formula, space group, theory, result, measured
Sr2NiRhO6, Fm-3m, r2SCAN, net spin moment 0.5 μB per atom, -
GdB6, Pm-3m, PBE, maximum magnetic moment on an individual atom 6.78 μB; magnetisation μ0M 0.00 T; magnitude of the spin polarisation P at the Fermi energy 0.0 %; ferromagnetic stabilization energy relative to the lowest competing magnetic order -9 meV per magnetic atom, "ordered moment = 6.9 μB (for Gd, by neutron diffraction)"
Sr3TeO4I2, Amm2, r2SCANh, computed bandgap 4.3 eV, -
MnSO4, C2221, r2SCAN+U, maximum magnetic moment on an individual atom 4.20 μB; magnetisation μ0M 0.00 T; ferromagnetic stabilization energy relative to the lowest competing magnetic order -4 meV per magnetic atom, "MnSO4 (CrVO4 type): ordered moment = 4.8 μB (for Mn, neutron diffraction)"
FeSc2CrN4, C2, r2SCAN+rVV10, E_form -1.3 eV/atom, -
β-MgCl2, P-3m1, DD-RSH-CAM, offset of the lowest direct gap above the band gap calculated with DD-RSH-CAM 0.00 eV, -
NaFeF4, C2/c, r2SCAN+U, net spin moment 0.0 μB per atom, -
Sc8Pt3B6, Cmmm, r2SCAN, maximum magnetic moment on an individual atom 0.39 μB; magnetisation μ0M 0.00 T; magnitude of the spin polarisation P at the Fermi energy 0.0 %; ferromagnetic stabilization energy relative to the lowest competing magnetic order -4 meV per magnetic atom, -
CrO, P42/mmc, r2SCAN+U, current spin polarization P (maximized over direction) 0.0 %; maximal altermagnetic spin-splitting energy 0.00 eV; average altermagnetic spin splitting 0.000 eV; E(lowest non-altermagnetic order) − E(lowest altermagnetic order) -226.0 meV per magnetic atom, -
LiVI3, P6322, r2SCAN+U+rVV10, maximum magnetic moment on an individual atom 2.66 μB; magnetisation μ0M 0.00 T; ferromagnetic stabilization energy relative to the lowest competing magnetic order -65.8 meV per magnetic atom, -
LaCrO3, R-3, PBE, computed bandgap 1.5 eV, "LaCrO3 (orthorhombic, Pnma): optical gap = 3.4 eV (optical measurement)"
ZnP2O6, I-42m, PBE, net spin moment 0.0 μB per atom, -
Mn5Rh7Te2, R-3m, PBE, D_calc 9.80 g/cm³; energy relative to the most stable decomposition products 120 meV per atom; cohesive energy (E_coh) 4.75 eV/atom; Fermi-level density of states 0.75 per eV per atom, -
ScMn2, Cmcm, r2SCAN, maximum magnetic moment on an individual atom 3.37 μB; magnetisation μ0M 0.01 T; magnitude of the spin polarisation P at the Fermi energy 25 %, -
LiRhCd2, Fm-3m, r2SCAN, computed bandgap 0.0 eV, -
Cr4ZnSb4Te, P3m1, r2SCAN, maximum magnetic moment on an individual atom 3.33 μB; magnetisation μ0M 0.00 T; magnitude of the spin polarisation P at the Fermi energy 26 %; ferromagnetic stabilization energy relative to the lowest competing magnetic order -80 meV per magnetic atom, -